First-principles data

- Li3Ag (Fm-3m): PET-MAD-S 1.6 (machine-learned potential) Hill-averaged shear modulus G_H 8.48 GPa, polycrystalline Young's modulus (Hill) 22.90 GPa, C11 27.82 GPa, C12 24.36 GPa, C44 20.70 GPa, ν_VRH 0.350
- Li3As (Fm-3m): r²SCAN+D3(BJ) Hill-averaged shear modulus G_H 38.75 GPa, polycrystalline Young's modulus (Hill) 89.62 GPa, C11 66.59 GPa, C12 31.89 GPa, C44 65.81 GPa
- GeCPb6 (Cm): PET-OMat-S (machine-learned potential) Hill-averaged shear modulus G_H 8.14 GPa, polycrystalline Young's modulus (Hill) 22.43 GPa, ν_VRH 0.378, longitudinal wave velocity of the polycrystalline aggregate 2.155 km s⁻¹, aggregate shear-wave velocity V_S 0.954 km s⁻¹, elastic-constant Debye temperature T_D 102.2 K
- ScTi6W (P-6m2): PET-OMAD-S (machine-learned potential) Hill-averaged shear modulus G_H 39.68 GPa, polycrystalline Young's modulus (Hill) 107.2 GPa, C11 176.7 GPa, C12 92.61 GPa, C13 86.49 GPa, C33 197.3 GPa
- CoAl2 (P-3m1): EAM (force field) (remark: doubtful: it relaxed to a cell whose proportions differ from the given one's by over 8%) Hill-averaged shear modulus G_H 43.67 GPa, polycrystalline Young's modulus (Hill) 113.3 GPa, C11 156.2 GPa, C12 65.01 GPa, C13 57.61 GPa, C33 168.6 GPa
- Ba3HfPb2O9 (P4/mmm): MACE-MPA-0 (machine-learned potential) Hill-averaged shear modulus G_H 65.30 GPa, polycrystalline Young's modulus (Hill) 165.3 GPa, ν_VRH 0.266, longitudinal wave velocity of the polycrystalline aggregate 5.056 km s⁻¹, aggregate shear-wave velocity V_S 2.855 km s⁻¹, elastic-constant Debye temperature T_D 376.2 K
- InGaSb2 (P3m1): GGA-PBEsol (remark: doubtful) Hill-averaged shear modulus G_H 24.12 GPa, polycrystalline Young's modulus (Hill) 61.58 GPa, C11 79.73 GPa, C12 30.93 GPa, C13 23.56 GPa, C33 98.45 GPa
- cuprite (Cu2O): GGA-PBEsol Hill-averaged shear modulus G_H 5.59 GPa, polycrystalline Young's modulus (Hill) 16.55 GPa, C44 4.60 GPa; vs experimental value: shear modulus = 10.3 GPa (single crystal, ultrasonic), Young's modulus = 30.1 GPa, C44 = 10.9 GPa (cubic)
- Na2S (P63/mmc): PBE+D4 Hill-averaged shear modulus G_H 9.23 GPa, polycrystalline Young's modulus (Hill) 25.12 GPa, C11 53.68 GPa, C12 47.86 GPa, C13 15.05 GPa
- InGaAl2As2Sb2 (Cc): SevenNet-l3i5 (machine-learned potential) Hill-averaged shear modulus G_H 21.78 GPa, polycrystalline Young's modulus (Hill) 57.43 GPa, highest Gamma-point phonon wavenumber of the calculated cell 317.8 cm^-1, energy difference ΔE with respect to the Fmm2 ordered configuration 0.910 meV/atom
- Pt2NCl (P-4m2): GGA-PBEsol Hill-averaged shear modulus G_H 28.87 GPa, polycrystalline Young's modulus (Hill) 81.34 GPa, C11 197.9 GPa, C12 91.09 GPa, C13 136.3 GPa, C33 261.0 GPa
- Mn2RuCoGe2 (P-6m2): PET-OMat-S (machine-learned potential) Hill-averaged shear modulus G_H 33.59 GPa, polycrystalline Young's modulus (Hill) 93.41 GPa, C11 252.0 GPa, C12 169.9 GPa, C13 69.17 GPa, C33 200.4 GPa
- NdAuCd (P63/mmc): MACE-MPA-0 (machine-learned potential) Hill-averaged shear modulus G_H 20.34 GPa, polycrystalline Young's modulus (Hill) 54.60 GPa, ν_VRH 0.342, longitudinal wave velocity of the polycrystalline aggregate 2.880 km s⁻¹, aggregate shear-wave velocity V_S 1.410 km s⁻¹, elastic-constant Debye temperature T_D 162.2 K
- InAlBi2 (R3m), in the unit cell of InAlSb2: PBE+D3 Hill-averaged shear modulus G_H 17.49 GPa, polycrystalline Young's modulus (Hill) 47.63 GPa, C11 84.27 GPa, C12 46.84 GPa, C13 40.88 GPa, C33 91.09 GPa
- In2GeHfO7 (Cm): SevenNet-0 (machine-learned potential) Hill-averaged shear modulus G_H 37.35 GPa, polycrystalline Young's modulus (Hill) 100.8 GPa, ν_VRH 0.349, longitudinal wave velocity of the polycrystalline aggregate 5.112 km s⁻¹, aggregate shear-wave velocity V_S 2.462 km s⁻¹, elastic-constant Debye temperature T_D 337.8 K
- cubic double perovskite Ba2BiTaO6: GGA-PBE Hill-averaged shear modulus G_H 51.52 GPa, polycrystalline Young's modulus (Hill) 136.1 GPa, C11 250.1 GPa, C12 65.25 GPa, C44 34.09 GPa
- NaScBi2Sb2 (Amm2): PET-MAD-S 1.6 (machine-learned potential) Hill-averaged shear modulus G_H 9.80 GPa, polycrystalline Young's modulus (Hill) 26.77 GPa
- SnSi3O8 (C2): rigid-ion Morse (force field) Hill-averaged shear modulus G_H 21.62 GPa, polycrystalline Young's modulus (Hill) 37.57 GPa
- Ga2Sb3P3As2 (Imm2): PET-MAD-S 1.6 (machine-learned potential) Hill-averaged shear modulus G_H 18.36 GPa, polycrystalline Young's modulus (Hill) 45.75 GPa
- BaCaSb4 (Pm): PET-OMat-S (machine-learned potential) Hill-averaged shear modulus G_H 17.55 GPa, polycrystalline Young's modulus (Hill) 44.38 GPa
- InGaAl2P4 (P-4m2): GGA-PBE Hill-averaged shear modulus G_H 42.95 GPa, polycrystalline Young's modulus (Hill) 108.2 GPa, C11 141.2 GPa, C12 29.09 GPa, C13 55.16 GPa
- ZrSiC2 (P3m1): PET-OMat-S (machine-learned potential) Hill-averaged shear modulus G_H 47.34 GPa, polycrystalline Young's modulus (Hill) 128.9 GPa, C11 273.3 GPa, C12 86.75 GPa, C13 86.44 GPa, C33 330.6 GPa
- Li2AgCl3 (C2/m): SevenNet-0+D3(BJ) (machine-learned potential) Hill-averaged shear modulus G_H 16.13 GPa, polycrystalline Young's modulus (Hill) 43.25 GPa, ν_VRH 0.341, longitudinal wave velocity of the polycrystalline aggregate 4.359 km s⁻¹, aggregate shear-wave velocity V_S 2.141 km s⁻¹, elastic-constant Debye temperature T_D 273.4 K
- YIn2N3 (P-3m1): GGA-PBE Hill-averaged shear modulus G_H 83.78 GPa, polycrystalline Young's modulus (Hill) 213.1 GPa, C11 297.6 GPa, C12 97.20 GPa, C13 80.23 GPa